Q: What does PET-OMat-S (machine-learned potential) give for vanadium(III) nitride (P63/mmc) ((0001) biaxial strain, ε = +1%)?
A: The volume is 8.7 A^3/atom.
Measurements on unstrained VN (Fm-3m) find a volume of 8.79 Å³/atom (diffraction).

Task: estimate the DFT (PBE) result for In2AlP2Sb (Imm2) ((100) biaxial strain, ε = +0.75%).
Answer: volume 27.7 A^3/atom

Q: What does PET-OMAD-S (machine-learned potential) give for cubic strontium titanium trioxide (-0.8% uniaxial deformation along [111])?
A: The volume is 11.7 A^3/atom.
As measured, unstrained SrTiO3 (Pm-3m) has a volume of 11.91 Å³/atom (diffraction).

Task: estimate the r2SCAN meta-GGA result for TiTa2NbC4 (C2/m) (-1% uniaxial deformation along [100]).
Answer: volume 10.9 A^3/atom

Task: estimate the vdW-DF2 result for ZrNb5N6 (P-6m2).
Answer: volume 11.7 A^3/atom

Q: What does DFT (PBE) give for cobalt metal (Fm-3m) (+0.5% uniaxial deformation along [111])?
A: The volume is 11.0 A^3/atom.
As measured, unstrained Co (Fm-3m) has a volume of 11.17 Å³/atom (diffraction).

Task: estimate the PET-OMat-S (machine-learned potential) result for Zn7S4Se3 (R3m) ((0001) biaxial strain, ε = +1.5%).
Answer: volume 22.1 A^3/atom

Q: What does DFT (PBE) give for TaNbO5 (C2/m) (C2/m order with 0% unlike pairs)?
A: The volume is 18.4 A^3/atom.